Pb$_{3}$Se$_{2}$Te (P$\bar{3}$m1, no. 164), +1.5% biaxial strain in the (0001) plane | MACE-MPA-0 (machine-learned potential) (remark: without LO-TO splitting) | top zone-centre optical mode: 162 cm⁻¹
Fe$_{2}$PdPt (P4/mmm, no. 123) | MACE-MPA-0 (machine-learned potential) (remark: without LO-TO splitting) | top zone-centre optical mode: 204 cm⁻¹
ordered AlP$_{0.25}$As$_{0.5}$Sb$_{0.25}$ (Pm, no. 6) | PET-MAD-S 1.6 (machine-learned potential) (remark: without LO-TO splitting) | top zone-centre optical mode: 398 cm⁻¹
PtS2 (P-3m1), -0.8% uniaxial strain along [1-100] | PBE+D3(BJ) (remark: without LO-TO splitting) | top zone-centre optical mode: 333 cm⁻¹ [measured: PtS2 (P-3m1): highest zone-centre phonon 343 cm⁻¹ (film, Raman)]
AsB$_{3}$NP (P3m1, no. 156) | GGA-PBEsol (remark: without LO-TO splitting) | top zone-centre optical mode: 980 cm⁻¹
AuPS4 (I-4) | r²SCAN (remark: without LO-TO splitting) | top zone-centre optical mode: 521 cm⁻¹
germanium (Ge), freestanding sheet | PBE+D3(BJ) (remark: without LO-TO splitting) | top zone-centre optical mode: 317 cm⁻¹
Ge4S3Se (Cmmm) | PET-OMat-S (machine-learned potential) (remark: without LO-TO splitting) | top zone-centre optical mode: 208 cm⁻¹
InTe (Fm-3m), -2% uniaxial strain along [001] | GGA-PBE (remark: without LO-TO splitting) | top zone-centre optical mode: 100 cm⁻¹
β-PtTi | PET-OMat-S (machine-learned potential) (remark: without LO-TO splitting) | top zone-centre optical mode: 147 cm⁻¹
Au$_{2}$BiCa$_{4}$Pb (R$\bar{3}$m, no. 166) | PET-OMAD-S (machine-learned potential) (remark: without LO-TO splitting) | top zone-centre optical mode: 183 cm⁻¹
Na4SSe (P4/mmm), -2% biaxial strain in the (001) plane | GGA-PBEsol (remark: without LO-TO splitting) | top zone-centre optical mode: 243 cm⁻¹
Ba2PbSnO6 (Fm-3m) | GGA-PBE (remark: without LO-TO splitting) | top zone-centre optical mode: 659 cm⁻¹
O$_{4}$PtW (Cmmm, no. 65) | SevenNet-0 (machine-learned potential) (remark: doubtful: it relaxed to a cell whose proportions differ from the given one's by over 8%; without LO-TO splitting) | top zone-centre optical mode: 669 cm⁻¹
InGa5Sc2N8 (P-42m) | GGA-PBEsol (remark: without LO-TO splitting) | top zone-centre optical mode: 692 cm⁻¹
WMoSe4 (P-6m2), -1% biaxial strain in the (0001) plane | rev-vdW-DF2 (remark: without LO-TO splitting) | top zone-centre optical mode: 346 cm⁻¹
SrCaAsI (Pmm2) | DFT-LDA (remark: without LO-TO splitting) | top zone-centre optical mode: 252 cm⁻¹
β-cesium chloride | GGA-PBEsol (remark: without LO-TO splitting) | top zone-centre optical mode: 98 cm⁻¹ [measured: CsCl (Pm-3m): highest zone-centre phonon 101 cm⁻¹ (film, far-infrared transmission)]
I$_{3}$Mg$_{2}$PSn (P4/mmm, no. 123) | SevenNet-l3i5 (machine-learned potential) (remark: without LO-TO splitting) | top zone-centre optical mode: 217 cm⁻¹
LiNa$_{5}$S$_{6}$ (Amm2, no. 38) | PET-OMat-S (machine-learned potential) (remark: without LO-TO splitting) | top zone-centre optical mode: 467 cm⁻¹
Ag$_{3}$BrI$_{5}$Li$_{3}$ (P3m1, no. 156) | SevenNet-l3i5 (machine-learned potential) (remark: without LO-TO splitting) | top zone-centre optical mode: 267 cm⁻¹
Pb3CdSeTe3 (Pmmm), -3.6% uniaxial strain along [010], other dimensions held | GFN1-xTB (tight binding) (remark: without LO-TO splitting) | top zone-centre optical mode: 162 cm⁻¹
Hf$_{2}$MoSi$_{2}$Ti (P2$_{1}$/m, no. 11) | MACE-MPA-0 (machine-learned potential) (remark: without LO-TO splitting) | top zone-centre optical mode: 352 cm⁻¹
antifluorite Li2Te (Fm-3m) | GGA-PBE (remark: without LO-TO splitting) | top zone-centre optical mode: 293 cm⁻¹